Computed values

HSE06+D3 run on Br4 Ga1 Hg1 (space group No. 2), +4.5% biaxial strain in the (001) plane finished: calculated bandgap = 3.48 eV
optB88-vdW run on Al3 Ir7 (space group No. 12), -2% biaxial strain in the (010) plane finished: calculated bandgap = 0.00 eV
HSEsol run on Al6 S1 Se3 Te2 (space group No. 156), +2% biaxial strain in the (0001) plane, other dimensions held finished: calculated bandgap = 1.73 eV
PBEsol+DMFT run on Ba4 Hf3 O12 Ru1 (space group No. 123) finished: calculated bandgap = 0.00 eV
HSE run on As2 In2 S1 Se1 Zn2 (space group No. 6), +3.38% shear strain between [100] and [010] finished: calculated bandgap = 0.92 eV
DFT-LDA run on Mo1 S2 (space group No. 136) finished: calculated bandgap = 0.00 eV
HSE run on Sn2PtSe6 (space group C2/m), +1% biaxial strain in the (001) plane finished: calculated bandgap = 1.00 eV
HSE run on Rb2I3Br (space group C2/m) finished: calculated bandgap = 2.80 eV
r2SCAN-L run on Ge2 Hf1 Ru4 Si2 Zr2 (space group No. 71) finished: calculated bandgap = 0.00 eV
HSE06+D3 run on In2 Mg1 O6 Sn1 (space group No. 164) finished: calculated bandgap = 1.53 eV
optB88-vdW run on Mo1 Nb1 W5 (space group No. 42) finished: calculated bandgap = 0.00 eV
HSE run on Se3 Sn2 (space group No. 166), on the lattice of Sn2Te3 finished: calculated bandgap = 0.00 eV
DFT-LDA run on nevskite (BiSe) (space group P-3m1), -0.75% uniaxial strain along [1-100] finished: calculated bandgap = 0.00 eV
GGA-PBEsol run on Ir1 Mg3 O6 (space group No. 148), +2% biaxial strain in the (0001) plane finished: calculated bandgap = 0.00 eV
HISS run on Ta8Co2AlGa (space group P422), -3% biaxial strain in the (001) plane finished: calculated bandgap = 0.00 eV
DSH run on vacancy-ordered double perovskite Cs2PtCl6 finished: calculated bandgap = 5.00 eV; vs experimental value: optical gap = 2.16 eV (powder)
HSE run on O3 Ti1 Zn1 (space group No. 62) finished: calculated bandgap = 3.88 eV; vs experimental value: O3 Ti1 Zn1 (R-3): band gap = 3.1 eV
GGA-PBEsol run on Nb4 Ni3 Rh5 (space group No. 6), on the lattice of Nb4Co5Ni3 finished: calculated bandgap = 0.00 eV
TASK run on 2H-WTe2, +1.5% uniaxial strain along [11-20], other dimensions held finished: calculated bandgap = 1.07 eV; vs experimental value: WTe2 (1T', 6-layer polytype): band gap = 0.06 eV (quantum spin Hall monolayer on bilayer graphene/6H-SiC, scanning tunneling spectroscopy)
HSEsol run on F3 Mo1 (space group No. 221) finished: calculated bandgap = 2.55 eV
r²SCAN run on Cd6 La1 Sc1 (space group No. 123), -0.8% biaxial strain in the (001) plane finished: calculated bandgap = 0.00 eV
HSEsol run on Sb2 Sr2 Zn1 (space group No. 36) finished: calculated bandgap = 0.88 eV
AM05 run on Au2 Cd1 Ge1 S4 (space group No. 121), on the lattice of Ag2CdGeS4 finished: calculated bandgap = 0.00 eV
HSE12s run on Ba1 Ca3 O4 (space group No. 65), at 4.5 GPa finished: calculated bandgap = 4.51 eV